Within DFT (PBEsol), ZrAgZn2 (space group No. 225) is found to have a bulk modulus of 120 GPa.
AgCuAlInS4 (space group No. 82) was studied in r2SCAN meta-GGA, where its bulk modulus equals 74 GPa.
Within r2SCAN meta-GGA, Hf2VRu (space group P4/mmm) (remark: not the ground state) is found to have a bulk modulus of 158 GPa.
Within GAM, LaBiCu2O4 (space group No. 164) is found to have a bulk modulus of 90 GPa.
UNiCu4 (space group No. 216) was studied in MACE-MPA-0 (machine-learned potential), where its bulk modulus equals 128 GPa.
La2Rh4FeBi3 (space group No. 115) was studied in PET-OMat-S (machine-learned potential) (remark: not the ground state), where its bulk modulus equals 102 GPa.
Within DFT (PBEsol), Li2TlAsI6 (space group R-3) is found to have a bulk modulus of 13 GPa.
Ir2PtAl3 (space group No. 123) was studied in DFT (PBEsol), where its bulk modulus equals 227 GPa.
Within PET-OMAD-S (machine-learned potential), Ta2Si6C7Ge (space group No. 160) is found to have a bulk modulus of 179 GPa.
Within MACE-MPA-0 (machine-learned potential), Zn2GaMg (space group No. 51) is found to have a bulk modulus of 53 GPa.
In experiments on Ca2SiO4 (P21/c) at ambient pressure, the bulk modulus is 103 GPa (powder). Within PET-MAD-S 1.6 (machine-learned potential), Ca2SiO4 (space group I4/mmm) (at 16 GPa) is found to have a bulk modulus of 239 GPa.
ZrSSe (space group Pmn21) was studied in rVV10, where its bulk modulus equals 35 GPa.
CdTiN2 (space group No. 33) was studied in PET-OMat-S (machine-learned potential), where its bulk modulus equals 133 GPa.
Within MACE-MPA-0 (machine-learned potential), Zr2FeCo (space group No. 123) is found to have a bulk modulus of 127 GPa.
Within HSE06 hybrid DFT, Pt2B (space group No. 123) is found to have a bulk modulus of 281 GPa.
Within r2SCAN meta-GGA, BaPtN (space group No. 131) is found to have a bulk modulus of 101 GPa.
Hg5Se4Te (space group No. 160) was studied in PET-MAD-S 1.6 (machine-learned potential), where its bulk modulus equals 44 GPa.
Y2GeC (space group No. 194) was studied in SevenNet-l3i5 (machine-learned potential), where its bulk modulus equals 81 GPa.
Within PET-OMAD-S (machine-learned potential), WTiSn2Se8 (space group No. 12) is found to have a bulk modulus of 31 GPa.
Within PET-OMAD-S+D3(BJ) (machine-learned potential), BeCu2GeTe4 (space group No. 82) is found to have a bulk modulus of 63 GPa.
Within DFT (PBEsol), PtCuZn4 (space group No. 12) is found to have a bulk modulus of 142 GPa.
Within PET-OMat-S (machine-learned potential), La3VSb5 (space group No. 193) is found to have a bulk modulus of 57 GPa.
TaZrCN (space group No. 166) was studied in SevenNet-0 (machine-learned potential), where its bulk modulus equals 273 GPa.
Within PET-OMat-S (machine-learned potential), HfTiPd4 (space group No. 131) is found to have a bulk modulus of 158 GPa.
Within r2SCAN meta-GGA, RuSn2 (space group P4/mmm) is found to have a bulk modulus of 109 GPa.
Within SevenNet-0 (machine-learned potential), Co4PtFe (space group No. 25) is found to have a bulk modulus of 255 GPa.
Within DFT (PBEsol), Pt2Pd3Ni3 (space group No. 47) (on the lattice of Fe2Pd3Ni3) is found to have a bulk modulus of 316 GPa.
CuCo2Ni (space group No. 119) was studied in DFT (PBEsol), where its bulk modulus equals 217 GPa.
Within PET-OMat-S (machine-learned potential), Co4CuRhAl2 (space group No. 65) is found to have a bulk modulus of 159 GPa.
Cd2GeO4 (space group No. 139) was studied in MACE-MPA-0 (machine-learned potential), where its bulk modulus equals 145 GPa.
Within r2SCAN meta-GGA, Pd3CuO (space group No. 221) is found to have a bulk modulus of 155 GPa.
When CdO (Fm-3m) is measured, the bulk modulus is 140 GPa. CdO (space group No. 216) was studied in DFT (PBEsol), where its bulk modulus equals 105 GPa.